[r²SCAN+SOC] ZrTi3N4 [Pmmm]: volume = 10.2 Å³/atom
[DFT (PBEsol)] KBaBO3 [C2/m]: volume = 15.1 Å³/atom
[HSE06 hybrid DFT] Sr2Cd4AlInSi2 [C2], at 0.5 GPa: volume = 23.9 Å³/atom
[mBEEF] Rb2InSbI6 [R3], at 1 GPa: volume = 44.6 Å³/atom
[r²SCAN+SOC] Hf2TiN [Cmmm]: volume = 16.4 Å³/atom
[r2SCAN meta-GGA] MgYAg2 [P4/mmm]: volume = 21.1 Å³/atom
[r²SCAN+D3(BJ)] LiSe8 [P-1]: volume = 26.1 Å³/atom
[SevenNet-0 (machine-learned potential)] TiN [P-62m]: volume = 10.5 Å³/atom [lab value: TiN (Fm-3m): volume 9.49 Å³/atom (diffraction)]
[rVV10] SiSbTe3 [P21/m]: volume = 31.2 Å³/atom
[BEEF-vdW] Pb2CdSnS4 [Pmm2]: volume = 25.7 Å³/atom
[HSE06 hybrid DFT] Rh2CuSi2 [P4/mbm]: volume = 13.0 Å³/atom
[rVV10] VNO2F6 [Cmmm]: volume = 12.5 Å³/atom
[DFT (PBEsol)] Ag4Al [C2/m]: volume = 16.3 Å³/atom
[optB86b-vdW] HgZn3Se4 [P-43m]: volume = 24.6 Å³/atom
[r2SCAN meta-GGA] LiAgTa2O6 [R3]: volume = 11.5 Å³/atom
[PET-OMat-S+D3(BJ) (machine-learned potential)] Cd4Zn3S5Te2 [R3m], -1% biaxial strain in the (0001) plane: volume = 24.6 Å³/atom